Computed values

Within DFT-PBEsol, FeReS₄ (iron rhenium sulfide) in P2/m, monoclinic is found to have a volume of 14 A^3/atom. CoPdNi2Si8 in Cm (-0.8% biaxial strain in the (010) plane) was studied in MACE-MPA-0 (machine-learned potential), where its volume equals 14 A^3/atom. AgNiAsBr in R3m, rhombohedral (6 GPa) was studied in MACE-MPA-0 (machine-learned potential), where its volume equals 19 A^3/atom. Within MACE-MPA-0+D3(BJ) (machine-learned potential), WMoSe₂Te₂ in P3m1, trigonal (uniaxial strain ε = -0.8% along [11̄00]) is found to have a volume of 22 A^3/atom. Within DFT-PBEsol, TaVO₅ (tantalum vanadium oxide) in I4mm, tetragonal is found to have a volume of 17 A^3/atom. Experimentally, TaVO5 (Pnma) has a volume of 16.19 Å³/atom (diffraction). Within DFT-PBEsol, KPb2 in Fd-3m is found to have a volume of 35 A^3/atom. In the lab, KPb2 (P63/mmc) shows a volume of 34.44 Å³/atom (diffraction). Within PET-OMat-S+D3(BJ) (machine-learned potential), B3 AlP (uniaxial strain ε = +1.2% along [110]) is found to have a volume of 20 A^3/atom. cubic perovskite LiBaF₃ was studied in MACE-MPA-0+D3(BJ) (machine-learned potential), where its volume equals 13 A^3/atom. intermetallic RhCuAl₄ in Cmmm, orthorhombic (15 GPa) was studied in vdW-DF-C09, where its volume equals 15 A^3/atom. Within rigid-ion Morse (force field), BaCaTi₂O₆ (barium calcium titanium oxide) in Amm2, orthorhombic (biaxially strained by -1% in the (001) plane) (remark: doubtful) is found to have a volume of 12 A^3/atom. MoCl₆ (molybdenum chloride) in Im3̄m, cubic was studied in r2SCAN+rVV10, where its volume equals 34 A^3/atom. NbV₂WSi₈ (niobium vanadium tungsten silicide) in Pmmm, orthorhombic was studied in DFT-PBE, where its volume equals 14 A^3/atom. Pb₃ZrO₅ (lead zirconium oxide) in I4/mcm, tetragonal (6 GPa) was studied in DFT (LDA), where its volume equals 15 A^3/atom. Within PBE+D3(BJ), NbW₃S₃Se₅ in Pm, monoclinic is found to have a volume of 19 A^3/atom. Within DFT-PBE, Cr2WMoN4 in Cm (-1.2% biaxial strain in the (100) plane) is found to have a volume of 9 A^3/atom. KCoV2O7 in P2/c was studied in PBE+U, where its volume equals 12 A^3/atom.